1. Li₂GaAlGe₂ in R3m: SevenNet-l3i5+D3(BJ) (machine-learned potential) G_Hill 30.77 GPa, VRH-averaged elastic modulus E 80.55 GPa, elastic stiffness c11 114.4 GPa, elastic stiffness c12 50.12 GPa, elastic stiffness c13 46.11 GPa, elastic stiffness c33 119.2 GPa
2. PbSnBi2 in P3m1, -0.75% biaxial strain in the (0001) plane: DFT (LDA) N(E) within ~0.2 eV of EF 0.303 states/eV per atom
3. Nb₄CP₃ in Pmmm: DFT (PBE) N(E) within ~0.2 eV of EF 0.575 states/eV per atom
4. Ba₂NiMoSe₆ in Fm3̄m: DFT (PBEsol) magnetization M 0.1 μ_B/atom
5. ditungsten nitride in I4₁/amd: DFT (PBEsol) density ρ 17.69 g/cc, nearest-neighbor distance averaged over all atoms 2.101 angstrom, lattice constant a 4.257 angstrom, c 7.908 angstrom, average distance from the W site to its 3 nearest neighbors 2.122 angstrom; vs expt.: W2N (cubic, Fm-3m): density 17.7 g/cm³
6. SnSi3Ge4 in I-42m, +3.6% shear strain between [001] and [110]: SevenNet-0 (machine-learned potential) wavenumber of the lowest-lying optical phonon at the Brillouin zone centre (negative if imaginary) 84.90 cm-1
7. V₈Cr₂O₁₅F₅ in Amm2: PBE+U lattice constant a 15.03 angstrom, b-axis lattice constant 6.409 angstrom, c 6.904 angstrom
8. Si2GeSn in R3m: DFT (PBEsol) mean atomic volume 24 Å³ per atom
9. Al2PAs in R3m, +3% biaxial strain in the (0001) plane, other dimensions held: DFT (PBEsol) εs 12
10. Co₃Al in P3̄m1, -3% [112̄0] uniaxial strain: DFT (PBE) magnetization M 0.0 μ_B/atom
11. rubidium chloride in Pm3̄m, biaxially strained by +1% in the (110) plane, cell otherwise fixed: DFT (PBE) computed Eg 5.0 eV; vs expt.: unstrained RbCl (Fm-3m): band gap 8.5 eV
12. δ-AuSn in P63/mmc, -2% uniaxial strain along [11-20]: DFT (r2SCAN) mean atomic volume 23 Å³ per atom; vs expt.: unstrained AuSn (P63/mmc): volume 22.35 Å³/atom (diffraction)
13. Pb2SnO4 in P42/mbc: DFT (PBE) (remark: doubtful) reciprocal of the direction-averaged inverse hole effective mass 1.432 m_e
14. Ba₃Si₂ in P4₃2₁2: DFT (PBEsol) wavenumber of the lowest-lying optical phonon at the Brillouin zone centre (negative if imaginary) 33.26 cm-1
15. WRuIr₂ in Pmm2, -1% [001] uniaxial strain: CHGNet 0.3.0 (machine-learned potential) mean atomic volume 15 Å³ per atom
16. HFeSe₂ in Cmcm: DFT (PBEsol) ΔEf -0.1 eV per atom
17. WS2, sheet: LAK electron affinity 4.0 eV
18. Hg₂SeTe in R3̄m: MACE-MPA-0 (machine-learned potential) mean atomic volume 27 Å³ per atom
19. GeSi₃O₈ in C2, under an applied pressure of 4 GPa: SevenNet-l3i5 (machine-learned potential) mean atomic volume 13 Å³ per atom
20. Pb3SnSe4 in P4/mmm: GFN1-xTB (tight binding) mean atomic volume 25 Å³ per atom
21. In4PAs3 in Pm: DFT (PBEsol) (remark: without LO-TO splitting) ω_max(Γ) 302 cm-1
22. AgAlAs₂P₂ in C2: DFT (PBE) average electron effective mass 0.25 m_e
23. cesium platinum iodide in Fm3̄m: hybrid DFT (HSE06) computed Eg 1.2 eV; vs expt.: optical gap 1.3 eV (powder, UV-vis-NIR with integrating sphere)
24. Bi2Se2Te, sheet: DFT (LDA) ionization energy 6.1 eV